Formula & Space group & System & Functional & Remark & Volume [Å3/atom] & measured \\
\hline
Pt$_{3}$Zn$_{3}$Sn$_{2}$ & Pm, no. 6 & [010] axis strained uniaxially by +1.6% & SevenNet-0 (machine-learned potential) & - & 19.0 & - \\
Mn3WO6 & R3 & - & GGA-PBEsol & - & 11.0 & Mn3WO6 (R-3): volume 11.96 Å³/atom (diffraction) \\
ordered Al$_{0.75}$Ga$_{0.25}$N & Pm-3m, no. 221 & (001)-plane biaxial strain: +2.25% & GGA-PBEsol & - & 8.8 & - \\
Sn4C3Ge & P3m1 & +0.75% biaxial strain in the (11-20) plane & PET-MAD-S 1.6 (machine-learned potential) & - & 18.8 & - \\
MnAl$_{3}$ & Pm-3m, no. 221 & - & LDA & - & 13.5 & - \\
BaSrMnWO6 & F-43m & at 12 GPa & GGA-PBEsol & doubtful: the run may have ended in a false, metastable or unconverged electronic or spin state & 11.7 & - \\
baddeleyite (ZrO$_{2}$) & - & - & GGA-PBEsol & - & 11.6 & volume 11.70 Å³/atom (diffraction) \\
Ag$_{3}$Au$_{3}$Sb$_{2}$ & R3m, no. 160 & at 4 gigapascals & GGA-PBEsol & - & 18.4 & - \\